Computed values

According to r²SCAN+D3(BJ)-ATM, pyrite-type platinum dinitride (+2.4% biaxial strain in the (001) plane) has an average volume per atom of 9.7 A^3/atom.
At the DFT (r2SCAN) level, CaAu₂AgZn₂ in P3̄m1, No. 164 shows an E_f of -0.45 eV atom⁻¹.
According to hybrid DFT (HSE06), VWRhNi in Pmmm, No. 47 has a calculated band-gap energy of 0.00 eV.
At the r²SCANh level, YPdAs in F-43m shows a calculated direct gap Eg,dir of 1.016 eV.
At the AM05 level, Hf2MoAu in P4/mmm shows an average volume per atom of 18.1 A^3/atom.
At the hybrid DFT (HSE06) level, WTaC₂ in P3̄m1, No. 164 (on the lattice of TiTaC2) shows a density of states within about 0.4 eV of the Fermi energy of 0.346 states/eV per atom.
At the PBEsol+DMFT level, HfRuIrTl in F-43m shows a long-time d-shell moment in the paramagnet (maximum over sites) of 0.074 μ_B, a max. d-shell μ_inst of 1.447 μ_B and a quasiparticle mass renormalisation of 1.107.
At the DFT (LDA) level, ordered Cd₀.₅Hg₀.₅S in C2, No. 5 (remark: doubtful: it includes the strain energy of another functional's geometry) shows an excess enthalpy over a mechanical mixture of P3221 HgS and P3221 CdS of 9.183 meV per atom.
According to hybrid DFT (HSE06), ZrPdIn₅ in P4/mmm, No. 123 (remark: doubtful: it includes the strain energy of another functional's geometry) has an E_f of -0.37 eV atom⁻¹.
According to DFT-PBEsol, Pt₄Pd₃Si in I4/mmm, No. 139 (+3.38% shear strain between [110] and [001]) (remark: without LO-TO splitting) has a highest phonon wavenumber at q = 0 (without LO–TO splitting) of 259 cm-1.
At the DFT-PBEsol level, inverse Heusler Mn2RuSn in F-43m (-0.5% biaxial strain in the (111) plane) (remark: doubtful) shows a lowest zone-center optical phonon frequency (negative if imaginary) of 204.4 cm-1.
According to DFT (r2SCAN), TiZn₂Ge in C2/m, No. 12 has a density of states within about 0.4 eV of the Fermi energy of 0.338 states/eV per atom and a highest Γ-point phonon frequency of the simulation cell of 290.2 cm-1.
According to DFT-PBEsol, Ta₅VCN₅ in P3m1, No. 156 has an E_f of -1.14 eV atom⁻¹.
At the mTASK level, SrCu₂SiS₄ in I4̄2m, No. 121 shows a calculated direct gap Eg,dir of 2.516 eV. Measurements on SrCu2SiS4 (P31) find a smallest direct gap of 3.4 eV (powder, diffuse reflectance).
According to DFT (r2SCAN), Ag₂FeVS₄ in Amm2, No. 38 (remark: not the ground state) has an E_f of -0.55 eV atom⁻¹.
According to EAM (force field), L12 Ni3Fe in Pm-3m (-1% uniaxial strain along [110]) has a lowest zone-center optical phonon frequency (negative if imaginary) of 207.5 cm-1.
At the hybrid DFT (HSE06) level, CsCdTlCl6 in P312 (-1.5% biaxial strain in the (0001) plane) shows a calculated direct gap Eg,dir of 3.500 eV.
According to rVV10, AuAs in P4/nmm, No. 129 has a lowest zone-center optical phonon frequency (negative if imaginary) of -102.3 cm-1.
At the hybrid DFT (HSE06) level, cadmium(II) telluride in C2, No. 5 shows a calculated band-gap energy of 0.99 eV. Experimentally, CdTe (F-43m) has a band gap of 1.5 eV (single crystal, 300 K, photoacoustic absorption edge).
According to DFT (r2SCAN), In6GaP2As5 in R3m has a lowest zone-center optical phonon frequency (negative if imaginary) of 27.27 cm-1, an isotropic average of the lattice thermal conductivity tensor at room temperature of 16.07 W/mK, an in-plane (⊥ c) lattice thermal conductivity at room temperature of 16.84 W/mK, a κL along the c axis at room temperature of 14.53 W/mK and a directionally averaged lattice thermal conductivity at room temperature without isotope scattering of 16.11 W/mK.
At the DFT (LDA) level, ZrTa2 in Fd-3m shows an E_f of 0.06 eV atom⁻¹.
According to DFT-PBEsol, tripotassium orthovanadate in I4̄2m, No. 121 has an average volume per atom of 19.9 A^3/atom. Experimentally, K3VO4 (I-42m) has a volume of 17.82 Å³/atom (diffraction).
At the DFT-PBEsol level, Ti4InAl in P-6m2 shows a lowest zone-center optical phonon frequency (negative if imaginary) of 71.48 cm-1.
According to DFT (r2SCAN), ordered Ta₀.₅Nb₁.₅CAs in P3m1, No. 156 has an E_f of -0.77 eV atom⁻¹.